Task: estimate the vdW-DF-cx result for Rb4HCl2Br (P2/m) (remark: doubtful).
Answer: electron effective mass m* 0.91 mₑ

Task: estimate the HISS result for Hg3ZnSTe3 (R3m) (+2.4% biaxial strain in the (11-20) plane, other dimensions held).
Answer: computed smallest direct gap 0.664 eV, energy difference ΔE with respect to the unstrained lattice 11.82 meV atom⁻¹ and direction-averaged in-plane stress σ_ip (positive for tension) 2.471 GPa

Q: What does PBEsol give for the calcium silver arsenide CaAgAs (No. 186)?
A: The Hill-averaged shear modulus G_H is 33.43 GPa, the E_Hill is 84.57 GPa, the second-order elastic constant C11 is 137.2 GPa, the second-order elastic constant C12 is 66.48 GPa, the second-order elastic constant C13 is 35.84 GPa and the second-order elastic constant C33 is 57.76 GPa.

Task: estimate the r2SCAN result for the magnesium cadmium copper oxide MgCd2CuO4 (No. 160).
Answer: computed band gap E_g 0.00 eV

Task: estimate the PBEsol result for the magnesium silver chloride MgAgCl3 (No. 148) ((0001) biaxial strain, ε_∥ = +4.5%, ε_⊥ = 0) (remark: without LO-TO splitting).
Answer: ω_max(Γ) 267 cm-1

Task: estimate the r2SCAN result for the barium strontium oxide Ba2SrO3 (No. 63) (pressure: 1.5 GPa) (remark: without LO-TO splitting).
Answer: ω_max(Γ) 459 cm-1

Task: estimate the LAK result for intermetallic TaAu4 (No. 87).
Answer: average DOS within approximately ±0.4 eV of the Fermi level 0.633 states/eV per atom

Task: estimate the rigid-ion Morse (force field) result for Li2BaTiO4 (I-42m) (+1.5% uniaxial strain along [001], other dimensions held).
Answer: energy difference ΔE with respect to the unstrained lattice 0.963 meV atom⁻¹ and uniaxial stress σ (positive in tension) 1.504 GPa

Task: estimate the SOGGA result for KAgN2S6 (No. 160).
Answer: average DOS within approximately ±0.4 eV of the Fermi level 0.424 states/eV per atom

Task: estimate the LDA result for LiCaAs (P-6m2) (remark: without LO-TO splitting).
Answer: ω_max(Γ) 470 cm-1

Q: What does rVV10 give for InSbTeSSe (No. 6) (remark: doubtful)?
A: The orientationally averaged effective hole mass (harmonic average) is 0.473 mₑ.

Task: estimate the PBEsol result for AlP (aluminum monophosphide) (No. 136) (+1.5% equibiaxial strain in (100)).
Answer: computed smallest direct gap 1.478 eV
In experiments on unstrained AlP (F-43m), the smallest direct gap is 3.62 eV (experimental value from Madelung's handbook).